rutile-type H2Mg / LDA / calculated band gap 3.3 eV
ceria (CeO2) (space group Fm-3m, No. 225), +2% equibiaxial strain in (001), other strain components zero / PBEsol+D3 / calculated band gap 1.7 eV; vs measured: unstrained CeO2 (Fm-3m): band gap = 3.2 eV (approximate value)
anatase HfO2 / PET-OMAD-S (machine-learned potential) / bulk modulus 190 GPa; vs measured: HfO2 (PbCl2 type, Pnma): bulk modulus = 340 GPa
B11 AgTi / r2SCAN / resistivity times mean free path, ρλ (along c) 20.57 10⁻¹⁶ Ω m²
TiSi2C3 (space group I-4m2), +1% biaxial strain in the (001) plane / PBEsol on HSE06 bands + SOC (remark: doubtful) / electron mobility at 300 K (normal to the strained plane) 7.300 cm²/(V s) / hole mobility at 300 K (mean over directions) 260.5 cm²/(V s) / hole mobility at 300 K (in the strained plane, on average) 226.5 cm²/(V s) / hole mobility at 300 K (normal to the strained plane) 328.6 cm²/(V s)
BeZnSeTe (space group P3m1) / HSE06@PBE / calculated band gap 2.2 eV
half-Heusler NiSbSc, ε_biax = -0.5% in the (111) plane / AM05 / mean electron mass 0.84 m_e
T2-Al2C2Mg (space group P-3m1, No. 164), ε_biax = -0.8% in the (11-20) plane / HSE06 / calculated band gap 2.5 eV
C3Nb2Ti (space group P-3m1, No. 164) / PBEsol / resistivity times mean free path, ρλ (in the basal plane) 9.191 10⁻¹⁶ Ω m² / resistivity times mean free path, ρλ (along c) 8.709 10⁻¹⁶ Ω m² / Poisson's ratio (Hill average) 0.213 / longitudinal speed of sound in a polycrystal 9.150 km/s / transverse speed of sound in a polycrystal 5.522 km/s / elastic Debye temperature 826.0 K
GeSSe (space group P3m1) / PET-OMat-S+D3(BJ) (machine-learned potential) / bulk modulus 36 GPa
WNbCSi (space group P3m1) / PBEsol / energy of formation -0.2 eV/atom
HfN4Ti3 (space group P-6m2, No. 187) / r2SCAN / density of states within about 0.2 eV of the Fermi level 0.331 states/eV per atom
Al4AsP3 (space group P-4m2, No. 115) / PBE / hole mass (harmonic mean over directions) 0.318 m_e
LaAuGa (space group P63/mmc) / PBEsol (remark: without LO-TO splitting) / top optical phonon 180 cm-1
3C-CSi, under uniaxial strain of +2% in the [110] direction, other dimensions fixed / r2SCAN / mean electron mass 0.30 m_e; vs measured: unstrained CSi (zincblende, F-43m): electron mass = 0.31 m_e
InP, ε_biax = -1% in the (110) plane / vdW-DF-cx / calculated band gap 0.6 eV; vs measured: unstrained InP (zincblende, F-43m): band gap = 1.42 eV
half-Heusler BiMgNi / PET-OMAD-S (machine-learned potential) / longitudinal speed of sound in a polycrystal 3.917 km/s / transverse speed of sound in a polycrystal 2.225 km/s / elastic Debye temperature 272.9 K
NTaTi (space group P3m1, No. 156), cell parameters taken from TiWN / PBE / density of states within about 0.2 eV of the Fermi level 0.256 states/eV per atom / mean Fermi velocity 4.025 10⁵ m/s
AlGeLa (space group I4_1md, No. 109), P = 1.5 GPa / PET-OMat-S (machine-learned potential) / volume 23 Å³/atom; vs measured: AlGeLa (I41md) at ambient pressure: volume = 23.23 Å³/atom (diffraction)
Ga2InN3 (space group I-4m2, No. 119) / PBEsol / hole mass (harmonic mean over directions) 0.215 m_e / shear modulus (Hill average) 81.62 GPa / Young's modulus (Hill average) 210.6 GPa / elastic constant C11 303.8 GPa / elastic constant C12 60.82 GPa
L12 NbRh3, cell parameters taken from HfRh3 / r2SCAN / phonon-limited resistivity at 300 K 10 μΩ cm
wurtzite CGe, P = 3 GPa / PET-OMAD-S+D3(BJ) (machine-learned potential) / volume 11 Å³/atom
GaRu2Ta3 (space group P4/mmm, No. 123) / r2SCAN / energy of formation -0.3 eV/atom
gamma''-NbNi3 (space group I4/mmm) / PET-OMAD-S (machine-learned potential) / shear modulus (Hill average) 98.62 GPa / Young's modulus (Hill average) 256.0 GPa / elastic constant C11 305.6 GPa / elastic constant C12 176.5 GPa / elastic constant C13 155.7 GPa / elastic constant C33 315.9 GPa
Bi2ILuO4 (space group P4/mmm, No. 123) / PBEsol (remark: without LO-TO splitting) / top optical phonon 527 cm-1
CLi2N2 (space group I4/mmm, No. 139), P = 6 GPa / PBEsol / elastic constant C44 -3.62 GPa
In2NP (space group P3m1, No. 156) / PET-OMAD-S (machine-learned potential) / volume 20 Å³/atom
B2PSb (space group R3m), +1% biaxial strain in the (0001) plane / PBE / calculated smallest direct gap 1.413 eV
Al2O4Zn spinel (space group Fd-3m, No. 227), uniaxially strained by +0.8% along [001] / LDA / volume 9 Å³/atom; vs measured: unstrained Al2O4Zn (Fd-3m): volume = 9.46 Å³/atom (diffraction)
löllingite-type As2Ru, P = 4 GPa / PBEsol (remark: without LO-TO splitting) / top optical phonon 315 cm-1
tetragonal BaMoO4, P = 12 GPa / PBEsol / bulk modulus 111 GPa; vs measured: BaMoO4 (scheelite, I41/a): bulk modulus = 56 GPa (high-pressure synchrotron powder X-ray diffraction)
GaLi (space group Fd-3m, No. 227), ε_biax = -1% in the (001) plane / MACE-MPA-0 (machine-learned potential) / energy relative to the unstrained cell 0.315 meV/atom / mean in-plane stress, positive in tension -0.321 GPa